Q: What does HSE06 give for BaHfF6 in Cmme?
A: The calculated energy band gap is 9.5 eV.

Task: estimate the PBE result for La₉Ni in Cmcm.
Answer: calculated energy band gap 0.0 eV

Q: What does rev-vdW-DF2 give for BiScTe3 in R3m?
A: The calculated energy band gap is 0.6 eV.

Q: What does PBE give for YSbF8 in C2/c?
A: The calculated energy band gap is 4.0 eV.

Task: estimate the r2SCAN result for RbGd2CuSe4 in Cmcm.
Answer: calculated energy band gap 1.1 eV

Experimentally, GaTaO4 (P2/c) has a band gap of 4.61 eV (powder, diffuse reflectance).
Q: What does DD-r2SCANH with spin-orbit coupling give for wolframite-type GaTaO₄?
A: The calculated energy band gap is 6.0 eV.

Task: estimate the HSE06 result for Ge(OH)2 in P-3m1.
Answer: calculated energy band gap 1.6 eV

Task: estimate the PBE result for TiCl₃ in Pnma.
Answer: calculated energy band gap 0.0 eV

Experiment gives NaVO3 (C2/c) a band gap of 3.1 eV (powder, 295 K, diffuse reflectance).
Q: What does HSE06 give for beta-NaVO3 in Pnma?
A: The calculated energy band gap is 4.7 eV.

In experiments on CdGa2S4 (I-4), the band gap is 3.44 eV (single crystal, photoelectric measurements).
Q: What does HSE06 give for defect chalcopyrite CdGa₂S₄?
A: The calculated energy band gap is 3.3 eV.

Task: estimate the r2SCAN result for Na₂CaO₂ in Pbcn.
Answer: calculated energy band gap 3.0 eV

Task: estimate the r2SCAN result for BaAl₂Ge₂ in P-3m1.
Answer: calculated energy band gap 0.0 eV

Task: estimate the HSE06 result for Sr₂HgSnTe₄ in P4/mmm.
Answer: calculated energy band gap 0.0 eV

Task: estimate the HSE06 result for Sr₂PdO₃ in Immm.
Answer: calculated energy band gap 2.0 eV

Task: estimate the r2SCAN result for GdPtSi in Pnma.
Answer: calculated energy band gap 0.0 eV

Q: What does HSE06 give for InPaF₆ in R-3?
A: The calculated energy band gap is 3.4 eV.

Q: What does r2SCAN give for YNiIr₄ in P6/mmm?
A: The calculated energy band gap is 0.0 eV.

Q: What does GW (G0W0 from r2SCAN) give for CaH(NH2) in P21/c?
A: The calculated energy band gap is 6.4 eV.

Q: What does r2SCAN+U give for LiFeO2 in P6222?
A: The calculated energy band gap is 2.9 eV.

Q: What does HSE06 give for LiBeOF in P-3m1?
A: The calculated energy band gap is 9.7 eV.

Q: What does HSE06 give for Rb2LiScF6 in Fm-3m?
A: The calculated energy band gap is 9.4 eV.

Q: What does an optimally tuned hybrid with spin-orbit coupling give for Ba₁₁Ta₄V₄O₃₁ in R-3m?
A: The calculated energy band gap is 5.2 eV.

Task: estimate the HSEsol result for Rb₃Sb₇ in R3m.
Answer: calculated energy band gap 1.6 eV

Task: estimate the HSE06 result for CsTlSn₂Te₆ in P1.
Answer: calculated energy band gap 1.4 eV

Task: estimate the r2SCAN result for Zr₂Ge₂N₅ in P-3m1.
Answer: calculated energy band gap 0.0 eV

Task: estimate the PBE result for LaPtBi in P-62m (ISPIN = 1).
Answer: calculated energy band gap 0.0 eV

Q: What does HSE06 give for Mg₃OsH₆ in P6₃/mmc?
A: The calculated energy band gap is 1.3 eV.

Task: estimate the HSE06 result for K₂SiAs₂ in Ibam.
Answer: calculated energy band gap 1.7 eV

Task: estimate the PBE result for KLaF₄ in P3 (ISPIN = 1).
Answer: calculated energy band gap 6.2 eV

As measured, BiOBr (P4/nmm) has a band gap of 2.8 eV (matlockite (PbFCl type), approximate).
Q: What does HSE06 with spin-orbit coupling give for PbFCl-type BiOBr?
A: The calculated energy band gap is 2.7 eV.

Task: estimate the DD-r2SCANH result for BeCO₃ in P4₁22.
Answer: calculated energy band gap 11.0 eV

Task: estimate the r2SCAN result for Gd₂RhAl₆Si₄ in R-3m.
Answer: calculated energy band gap 0.0 eV